Formula	Symmetry	System	Theory	Remark	Result	lab value
indium germanate	Fd-3m	-	PBEsol+D3(BJ)	-	directionally averaged hole effective mass (harmonic mean) 1.757 m_0	-
AlIn5Li6	P3m1	-	PBE	-	near-Fermi-level density of states (DOS, window half-width ≈ 0.4 eV) 0.191 states/eV per atom	-
CdGeBi2	I-42d	-	MACE-MPA-0 (machine-learned potential)	-	average volume per atom 35.7 A^3/atom	-
h-boron nitride	-	-	HSE06@PBE	-	theoretical bandgap energy 4.81 eV	band gap = 6.4 eV (hexagonal, approximate)
hexagonal yttrium orthoaluminate	P63/mmc	-	PBE	-	average volume per atom 12.1 A^3/atom	volume = 12.34 Å³/atom (diffraction)
Nb4ZrCN4	R3m	at 7.5 GPa	LDA	-	near-Fermi-level density of states (DOS, window half-width ≈ 0.2 eV) 0.444 states/eV per atom	-
AuLaNi4	P-6m2	-	PBEsol	-	near-Fermi-level density of states (DOS, window half-width ≈ 0.2 eV) 0.979 states/eV per atom; DOS spin polarization near E_F -43.41 %; largest local magnetic moment (spin contribution) 0.283 μ_B	-
GaS2SbTe	Imm2	under 4 GPa pressure	PBE0	-	theoretical min. direct gap 1.071 eV	-
ordered HgS0.5Se0.5	R3m	-	PW91	-	average volume per atom 28.9 A^3/atom	-
Al2NP	Pmc21	-	PET-MAD-S 1.6 (machine-learned potential)	without LO-TO splitting	highest-frequency Γ mode without LO–TO splitting 659 cm-1	-
AlGaInN3	P3m1	uniaxial [0001] strain of -2.4%	PBEsol	-	average volume per atom 12.2 A^3/atom	-
Cd5SSe3Te	Imm2	-	HSE06	-	theoretical min. direct gap 1.344 eV	-
SnGeO4	Pnc2	+3% biaxial strain in the (001) plane	LDA	-	theoretical bandgap energy 0.73 eV	-
ordered NiGe0.375Si0.625	Pm	-1.5% isotropic strain within the (001) plane	LDA	-	near-Fermi-level density of states (DOS, window half-width ≈ 0.4 eV) 0.296 states/eV per atom	-
LaN2Y	C2/m	strained +1.5% in shear between [010] and [001]	PBEsol	-	strain-induced change in total energy 1.053 meV per atom; σ_shear 1.379 GPa	-
ordered Zr0.5Hf0.5O2	P-4m2	-	LAK	-	theoretical min. direct gap 5.076 eV	-